Fe₂Sb₂O₇ (space group C2/m) by HSE06 (remark: not the ground state) → maximum spin magnetic moment on a single atom 3.701 μ_B
CuBi₂O₄ (space group P4/ncc) by HSE06 (remark: not the ground state) → maximum spin magnetic moment on a single atom 0.712 μ_B [lab value: ordered moment = 0.85 μB (for Cu, by neutron diffraction)]
ErOF (space group P4/nmm) by r²SCAN → maximum spin magnetic moment on a single atom 2.923 μ_B
A-type Gd₂O₃, (101̄0) in-plane biaxial strain of -1.2% by HSE06 → maximum spin magnetic moment on a single atom 6.921 μ_B, ΔE vs. the undeformed cell 1.708 meV/atom, average in-plane stress (σxx + σyy)/2 (tensile > 0) -1.616 GPa
FeNaO₆Cl (space group P312) by PBEsol+U+SOC (remark: doubtful: the run may have ended in a false, metastable or unconverged electronic or spin state) → maximum spin magnetic moment on a single atom 2.190 μ_B, maximum absolute site-resolved orbital moment m_orb 0.652 μ_B
FeLaF₆ (space group Fm3̄m), (110) in-plane biaxial strain of -0.8% by GGA-PBEsol → maximum spin magnetic moment on a single atom 4.053 μ_B, ΔE vs. the undeformed cell 0.933 meV/atom, average in-plane stress (σxx + σyy)/2 (tensile > 0) -0.984 GPa
CoY₆O₁₂ (space group R3̄) by r²SCAN → maximum spin magnetic moment on a single atom 1.795 μ_B
MnSiO₃ (space group Pmma), lattice fixed to that of CuSiO₃ by r²SCAN → maximum spin magnetic moment on a single atom 4.506 μ_B
SnCu₂SiO₆ (space group Pmm2), under +2.25% shear between [100] and [010] by HISS (remark: not the ground state) → maximum spin magnetic moment on a single atom 0.799 μ_B, ΔE vs. the undeformed cell 0.402 meV/atom, shear stress τ 0.457 GPa
CuMoBa₂N (space group P4/mmm) by LDA (remark: doubtful: the result may have an error that comes from the set-up or the analysis) → maximum spin magnetic moment on a single atom 0.537 μ_B
Ga₂FeS₄ (space group P4̄2m) by LAK (remark: not the ground state) → maximum spin magnetic moment on a single atom 3.453 μ_B
cubic ZrMnF₆ (space group Fm3̄m) by optB88-vdW+SOC → maximum spin magnetic moment on a single atom 4.571 μ_B, maximum absolute site-resolved orbital moment m_orb 0.002 μ_B